AgTl2CrCl6 (C2/m) | r2SCAN | theoretical width of the largest electronic gap close to EF 1.729 eV | theoretical E_LUMO − E_HOMO 1.729 eV
HfMo2O8, two-dimensional crystal | SCAN | theoretical width of the largest electronic gap close to EF 3.772 eV | theoretical E_LUMO − E_HOMO 3.772 eV
SrVP2O8 (C2/m), neutral strontium vacancy, cell size N_atoms = 48 | HSE06 (remark: doubtful) | theoretical width of the largest electronic gap close to EF 1.171 eV
β-MgMoO4 (C2/m) | HSE06 | theoretical width of the largest electronic gap close to EF 5.198 eV | theoretical E_LUMO − E_HOMO 5.198 eV [measured: optical gap 4.97 eV (the energy at which the edge's Urbach tails converge, from 100 to 500 K, by optical absorption, on a single crystal)]
Al2SiO5 (Pnnm) | optB88-vdW | theoretical width of the largest electronic gap close to EF 4.987 eV | theoretical E_LUMO − E_HOMO 4.987 eV [measured: band gap 9.2 eV (andalusite, 300 K, normal-incidence specular reflectance)]
MgO2 (Pa-3), Ir substituting for Mg, 1 in 8 | PBE0 | theoretical width of the largest electronic gap close to EF 2.835 eV | theoretical E_LUMO − E_HOMO 0.000 eV | total magnetic moment per cell 1 Bohr magnetons | highest spin moment of any atom 0.082 Bohr magnetons [measured: MgO2 (Pa-3): optical gap 4.41 eV (nanostructure, UV-Vis absorption)]
Cr3Mn3O8 (C2/m), tantalum substituting for chromium (site 1 of 2), site fraction 1/6 | HISS (remark: not the ground state) | theoretical width of the largest electronic gap close to EF 2.658 eV | theoretical E_LUMO − E_HOMO 2.658 eV | total magnetic moment per cell 45 Bohr magnetons | highest spin moment of any atom 4.383 Bohr magnetons
BeSe (P-3m1), arsenic substituting for selenium, site fraction 1/18 | LDA | theoretical width of the largest electronic gap close to EF 2.449 eV | theoretical E_LUMO − E_HOMO 0.000 eV [measured: undoped BeSe (adamantine, F-43m): band gap 4.3 eV (300 K)]
Ba2YAuO6 (Fm-3m), nitrogen substituting for oxygen, site fraction 1/24 | r2SCAN+D3(BJ) | theoretical width of the largest electronic gap close to EF 0.921 eV | theoretical E_LUMO − E_HOMO 0.000 eV
Cu3AsS4 (Pmn21), Sb substituting for Cu (site 1 of 2), 1 in 12 | HSE06 | theoretical width of the largest electronic gap close to EF 1.299 eV | theoretical E_LUMO − E_HOMO 1.299 eV [measured: undoped Cu3AsS4 (Pmn21): band gap 1.24 eV]
rock-salt YN (Fm-3m), iridium substituting for yttrium, site fraction 1/16 | PBEsol | theoretical width of the largest electronic gap close to EF 0.860 eV | theoretical E_LUMO − E_HOMO 0.860 eV [measured: undoped YN (Fm-3m): band gap 1.5 eV]
BaNiSe2O8 (R-3), neutral oxygen vacancy (4-fold site), cell size N_atoms = 36 | PBEsol | theoretical width of the largest electronic gap close to EF 1.288 eV | theoretical E_LUMO − E_HOMO 1.288 eV
Rb2NaMnF6 (I4/mmm), Co substituting for Mn, 1 in 4 | HSE06 (remark: doubtful) | theoretical width of the largest electronic gap close to EF 1.716 eV
ScI3, Ti substituting for Sc in a sheet, 1 in 8 | HSE06 | theoretical width of the largest electronic gap close to EF 2.545 eV | theoretical E_LUMO − E_HOMO 2.545 eV | total magnetic moment per cell 1 Bohr magnetons | highest spin moment of any atom 0.971 Bohr magnetons
Ba3TiSn2O9 (P-3m1) | DD-RSH-CAM | theoretical width of the largest electronic gap close to EF 5.246 eV | theoretical E_LUMO − E_HOMO 5.246 eV
In3GaSe3S (R3m), neutral selenium vacancy (site 1 of 3), cell size N_atoms = 32 | HSE06+D3(BJ) | theoretical width of the largest electronic gap close to EF 0.932 eV | theoretical E_LUMO − E_HOMO 0.932 eV